DFT results

1. LuNi2B2C in I4/mmm: r2SCAN meta-GGA density of states N(E) averaged over approximately EF ± 0.2 eV 0.502 states/eV per atom, orientationally averaged unscreened plasma frequency 4.801 eV, intraband plasma frequency ωp (E ∥ ab) 4.833 eV, c-axis Drude plasma frequency 4.737 eV, orientation-averaged ρλ product 9.586 10⁻¹⁶ Ω m², in-plane ρλ product 9.747 10⁻¹⁶ Ω m²; vs lab value: plasma energy = 4 eV (quoted from Bommeli et al. 1997), plasma energy = 3.3 eV (in the basal plane, infrared reflectance)
2. 8H-SiC in P63mc, uniaxial [1-100] strain of -1.5%: Tersoff (force field) ΔE vs. the undeformed cell 3.297 meV per atom, longitudinal stress in uniaxial tension (+) or compression (−) -6.798 GPa
3. LaS2 in Immm: r2SCAN meta-GGA mean atomic volume 26.7 Å³ per atom; vs lab value: LaS2 (Pnma): volume = 22.93 Å³/atom (diffraction)
4. Sr2BN2H in R-3m: HSE06+BSE ground-state direct-exciton binding energy 0.809 eV, BSE refractive index at 589 nm 2.066
5. Mo3Nb5 in P4/mmm, pressurized to 3 GPa: HSE12s density of states N(E) averaged over approximately EF ± 0.2 eV 0.721 states/eV per atom
6. AtBr3 in Cmc21: rev-vdW-DF2 (remark: without LO-TO splitting) maximum zone-center phonon frequency (no LO-TO splitting) 169 cm⁻¹
7. Al4Cu4Mo3V in I4mm, pressurized to 8 GPa: r²SCAN+SOC density of states N(E) averaged over approximately EF ± 0.4 eV 0.442 states/eV per atom
8. Al2SeS in R3m: DFT (PBEsol) ρ_calc 3.571 g cm⁻³, mean nearest-neighbor separation 2.537 angstrom, cell length a 3.530 angstrom, length of lattice vector c 21.32 angstrom, average Al-site bond length (6 nearest neighbors) 2.722 angstrom
9. Al5InPAs5 in Pmm2, pressurized to 8 GPa: GFN1-xTB (tight binding) mean atomic volume 20.2 Å³ per atom
10. trirutile-type Bi2MgO6, under biaxial strain of +1% in the (001) plane, other dimensions fixed: PET-OMat-S (machine-learned potential) (remark: without LO-TO splitting) maximum zone-center phonon frequency (no LO-TO splitting) 602 cm⁻¹
11. Cr2PbO6 in P-31m: SOGGA density of states N(E) averaged over approximately EF ± 0.2 eV 0.479 states/eV per atom, spin polarization near the Fermi level 92.64 %, maximum site-projected spin moment 1.239 μB
12. V2CGe MAX phase, [1-100], [11-20] shear strain component = +2.25%: r2SCAN meta-GGA intrinsic resistivity at 300 K 28.3 micro-ohm cm; vs lab value: unstrained V2CGe (P63/mmc): resistivity = 21 μΩ cm (295 K)
13. Cs2RbKH4 in P4/mmm: DFT (PBEsol) incompressibility 11 GPa
14. Ga3Cu2La in P6/mmm: HSEsol wavenumber of the lowest-lying optical phonon at the Brillouin zone centre (negative if imaginary) 88.15 cm⁻¹
15. MgHfAg4 in Cmmm, at 6 GPa: HSE06 hybrid DFT mean atomic volume 17.3 Å³ per atom
16. InBPSb in R3m: rSCAN directionally averaged hole effective mass (harmonic mean) 0.159 m_0
17. AlSr in Cmcm: AM05 mean atomic volume 32.8 Å³ per atom
18. AgPdSrBa in F-43m: HISS wavenumber of the lowest-lying optical phonon at the Brillouin zone centre (negative if imaginary) 41.37 cm⁻¹
19. CdNa2Br4 in Cmmm: DFT (PBEsol) wavenumber of the lowest-lying optical phonon at the Brillouin zone centre (negative if imaginary) 46.68 cm⁻¹, mean electronic dielectric constant ε∞ 3.229, long-wavelength refractive index n∞ averaged over polarisation directions 1.797
20. Cd3Mg2SeS4 in Cm: DFT (PBEsol) mean interatomic distance between selenium and its 4 nearest neighbouring atoms 2.573 angstrom, mean interatomic distance between sulfur and its 4 nearest neighbouring atoms 2.501 angstrom
21. Ac2CdO4 in I4/mmm: MACE-MPA-0 (machine-learned potential) mean atomic volume 17.1 Å³ per atom
22. Nb2CSb MAX phase: MACE-MPA-0 (machine-learned potential) incompressibility 195 GPa
23. B11 TiAu in P4/nmm, +2.25% shear strain between [110] and [001]: r2SCAN meta-GGA (remark: without LO-TO splitting) maximum zone-center phonon frequency (no LO-TO splitting) 290 cm⁻¹
24. Hg2Zn3CdS5Se in Cm, (001) biaxial strain, ε = +1.2%: HSE06 hybrid DFT calculated minimum direct band gap 1.390 eV, ΔE vs. the undeformed cell 2.331 meV per atom, mean in-plane normal stress in the tension-positive convention 1.331 GPa
25. ordered Sn0.5Ge0.5 in Pmna, uniaxial [010] strain of +2%: r2SCAN meta-GGA density of states N(E) averaged over approximately EF ± 0.2 eV 0.075 states/eV per atom, ΔE vs. the undeformed cell 3.015 meV per atom, longitudinal stress in uniaxial tension (+) or compression (−) 1.645 GPa
26. Ga2AlPAs2 in Cm: r2SCAN meta-GGA enthalpy of formation -0.53 eV atom⁻¹
27. Ga2InAsSb2 in P3m1, (10-10) biaxial strain, ε = -1.5%: vdW-DF-cx calculated VBM–CBM gap 0.00 eV
28. tetragonal SiS2: PET-OMAD-S (machine-learned potential) incompressibility 24 GPa
29. AlGa2ZnBa in I-4m2: HSE03+SOC wavenumber of the lowest-lying optical phonon at the Brillouin zone centre (negative if imaginary) 76.87 cm⁻¹
30. Sn2Ru2ZrHf in P-4m2: PET-OMAD-S (machine-learned potential) polycrystalline shear modulus in the Voigt-Reuss-Hill approximation 23.30 GPa, Young's modulus (Voigt–Reuss–Hill average) 65.96 GPa, elastic stiffness c11 161.1 GPa, elastic stiffness c12 126.2 GPa, elastic stiffness c13 102.3 GPa, elastic stiffness c33 186.3 GPa
31. SrZnOTe in P63mc, +1.5% biaxial strain in the (10-10) plane, other dimensions held: r2SCAN meta-GGA static dielectric constant ε0 11.5
32. PbSiGe6 in I-4, (001) biaxial strain, ε = +1%: GFN1-xTB (tight binding) mean atomic volume 25.9 Å³ per atom